MgAs2 in I4122 by HSE06 hybrid DFT → calculated VBM–CBM gap 1.5 eV
PtNb2S4Se2 in C2/m by HSE06+D3(BJ) → E_f -1.0 eV/atom
CoAg7 in I4/mmm, on the lattice of CoPd7 by DFT (PBEsol) → calculated VBM–CBM gap 0.0 eV
LiTaPtHg in F-43m by HSE12s → V/N 16 Å^3/atom
Co5Si in Cmmm by PET-OMat-S (machine-learned potential) → V/N 11 Å^3/atom
Ga3AlP2Sb2 in P3m1, on the lattice of Ga3AlAs2Sb2 by DFT (PBEsol) (remark: without LO-TO splitting) → highest-frequency Γ mode without LO–TO splitting 389 cm^-1
BaSbO3 in C2/m by r2SCAN meta-GGA (remark: without LO-TO splitting) → highest-frequency Γ mode without LO–TO splitting 606 cm^-1 [experiment: BaSbO3 (breathing-distorted cubic perovskite, Fm-3m): highest zone-centre phonon = 672 cm⁻¹ (powder, Raman scattering)]
Rb2SeCl4I2 in I4/mmm by DFT (PBEsol) → ω_max(Γ) of the simulation cell 263.1 cm^-1
HgCd4Se4Te in Imm2 by PET-OMAD-S (machine-learned potential) → lowest zone-center optical phonon frequency (negative if imaginary) 24.05 cm^-1
Ge4SF6 in R3 by r2SCAN+D3(BJ) → CBM effective mass 0.92 m_e
AuAgZnIn in F-43m by HSE06 hybrid DFT → E_f -0.1 eV/atom
gallium antimonate in P2/c by HSE06 hybrid DFT → calculated VBM–CBM gap 3.4 eV
Cu2InAlS3Se in P1 by r2SCAN meta-GGA → a-axis length 5.474 Å, unit cell dimension b 5.479 Å, c 6.693 Å, theoretical density 4.493 g/cm^3, nearest-neighbor distance averaged over all atoms 2.322 Å
wurtzite indium(III) arsenide, +1.6% uniaxial strain along [0001] by rev-vdW-DF2 → V/N 30 Å^3/atom [experiment: unstrained InAs (F-43m): volume = 27.79 Å³/atom (diffraction)]
Ag3NbSeTe3 in R3m by DFT (PBEsol) → lowest zone-center optical phonon frequency (negative if imaginary) 39.08 cm^-1, direction-averaged optical dielectric constant 7.620, n_avg (long-wavelength limit, mean over directions) 2.760
K2PF5 in I4mm by HSE06 hybrid DFT (remark: doubtful) → hole effective mass (harmonic mean over directions) 4.557 m_e
AgAuSrSnCl6 in R3 by TASK (remark: doubtful) → hole effective mass (harmonic mean over directions) 2.743 m_e
Cu2CdIn2Se3S2 in Cm by PET-OMAD-S (machine-learned potential) (remark: without LO-TO splitting) → highest-frequency Γ mode without LO–TO splitting 316 cm^-1
CaMgTe2 in R-3m by DFT (PBEsol) → E_f -1.2 eV/atom
B4As3P in Cm by r2SCAN meta-GGA → theoretical density 4.715 g/cm^3, nearest-neighbor distance averaged over all atoms 2.016 Å, a-axis length 12.42 Å, unit cell dimension b 3.322 Å, c 5.755 Å, β angle of the conventional unit cell 117.6 °
HfTiOS in R3m by DFT-LDA → electronic DOS in a window of about ±0.2 eV centered on the Fermi energy 0.478 states/eV per atom, avg. Fermi velocity v_F 4.017 10⁵ m/s
β-platinum(IV) oxide, -3% uniaxial strain along [001] by DD-r2SCANH → calculated direct gap E_g,dir 1.644 eV
MgHg5SSe5 in Cm by HSE06 hybrid DFT → calculated VBM–CBM gap 0.6 eV
Y6Zn2Al3In in I4mm by r2SCAN meta-GGA → electronic DOS in a window of about ±0.4 eV centered on the Fermi energy 0.501 states/eV per atom, ω_max(Γ) of the simulation cell 264.2 cm^-1, E_mix (ref. Y3ZnAl2 and Y3ZnIn2, both P4/mmm) 5.757 meV atom⁻¹